We ran r²SCAN on Zn2Cd2S3Se in #160 (under uniaxial strain of +3% in the [0001] direction, other dimensions fixed) and found that its mean NN distance is 2.460 Å, its smallest first-neighbour distance of cadmium is 2.537 Å and its longest Cd–neighbour distance in the first coordination sphere is 2.667 Å.

We ran LDA on AlSc2N3 in #164 and found that its theoretical band gap is 0.31 eV.

We ran GGA-PBE on NiCoW2 in #225 (at 6 GPa) and found that its density of states N(E) averaged over approximately EF ± 0.2 eV is 1.580 states/eV per atom.

We ran GGA-PBEsol on NiCoTe2 in #164 and found that its density of states N(E) averaged over approximately EF ± 0.2 eV is 0.803 states/eV per atom and its average Fermi velocity is 3.327 10⁵ m/s.

We ran GW (G0W0@PBE) on ZrGeO4 (zirconium germanate) in #119 (at 6 GPa) and found that its theoretical band gap is 5.18 eV.

When ordered Sn0.5Ge0.5 in #186 is calculated with GGA-PBE, the bulk modulus B is 46 GPa.

We ran GFN1-xTB (tight binding) on HfTi3O8 in P2/m (-1.5% biaxial strain in the (100) plane) and found that its harmonic mean of the directional hole effective masses is 0.938 m_0, its E(ε) − E(0) is 3.141 meV/atom and its mean in-plane stress σ∥ (positive = tensile) is -3.385 GPa.

When PbSnO3 (Fd-3m) is measured, the band gap is 2.8 eV (powder, UV-vis diffuse reflectance). We ran GGA-PBE on cubic perovskite PbSnO3 in Pm-3m and found that its theoretical Eg (direct) is 2.185 eV.